1. ZnMnTeO6 (0001) surface in P312, #149, on: cation: r2SCAN+U E_ads (H2O, metal/metalloid ion site) -1.08 eV, E_ads (NH3, metal/metalloid ion site) -1.50 eV, adsorption energy difference (H2O minus NH3) at a metal or metalloid cation site 0.42 eV
2. Cs2Al4SiP6 in P-4m2, #115: r2SCAN atomic volume 24.1 Å³ per atom
3. Mg7Be16N15 in C2/m, #12: SCAN calculated VBM–CBM gap 2.09 eV
4. Ac2O2Te in I4/mmm, #139: HSE06 calculated VBM–CBM gap 2.94 eV
5. RbZr2Ti4Si10AsTe in Imm2, #44: r2SCAN atomic volume 17.4 Å³ per atom
6. BaPd in Pm-3m: r2SCAN ρ 6.97 g/cm³, decomposition energy (negative if stable) 78 meV per atom, cohesive energy 3.58 eV/atom, N(EF) 0.05 per eV per atom
7. KTi7C26S14 in P3, #143: r2SCAN+rVV10 sliding barrier ΔE_slide 0.03 meV/Å², sliding energy barrier (higher value if there are two interlayer gaps) 0.03 meV/Å²
8. Bi2O3 in Cmcm, no spin: r2SCAN atomic volume 17.9 Å³ per atom; vs experiment: Bi2O3 (P-421c): volume = 16.91 Å³/atom (diffraction)
9. RbBa4O4 in I4/m: r2SCAN formation energy from the elements -2.34 eV/atom
10. ordered Mg0.2Hg0.4Cd0.4Se in I-4m2, #119: G0W0 with spin-orbit coupling calculated VBM–CBM gap 0.98 eV
11. ZnGa5HfN7 (-321) surface in P1, #1: r2SCAN surface energy 1.87 J/m^2
12. AgCdAlTe3 in Cm, (010) surface: r2SCAN+rVV10 surface energy 0.37 J/m^2
13. Pb3Ir3O11 (111) surface in Pn-3, #201: r2SCAN surface energy 0.87 J/m^2
14. TaAg55Al8 in P4/mmm, #123: r2SCAN ρ 9.64 g/cm³, decomposition energy (negative if stable) 44 meV per atom, cohesive energy 3.04 eV/atom, N(EF) 0.28 per eV per atom
15. MgSc8(SH)6Se2S8 (001) surface in C2, #5: r2SCAN valence band maximum below the vacuum level 6.53 eV
16. Al2S3 in R3m, #160: HSE06+D3 calculated VBM–CBM gap 2.75 eV; vs experiment: Al2S3 (wurtzite): band gap = 4.1 eV (298 K)